## Cu<sub>3</sub>AsS<sub>4</sub> [#215], biaxial ε<sub>∥</sub> = -1.6%, (001) plane
HSE06 hybrid DFT results
calculated band gap: 0.0 eV
observed: unstrained Cu3AsS4 (phase not stated): band gap = 1.24 eV (298 K)

## beta-quartz SiO<sub>2</sub>
HSE12s results
calculated band gap: 7.9 eV
observed: SiO2 (quartz, P3121): band gap = 9.0 eV (approximate)

## delafossite LaCuO2 [R-3m], -0.8% biaxial strain in the (10-10) plane
HSE06 hybrid DFT results
calculated band gap: 3.8 eV

## Xe [#194], under 6 GPa
HSE06+D3 results
calculated band gap: 7.7 eV
observed: Xe (Fm-3m) at ambient pressure: band gap = 9.28 eV (experimental value quoted from Haensel et al.)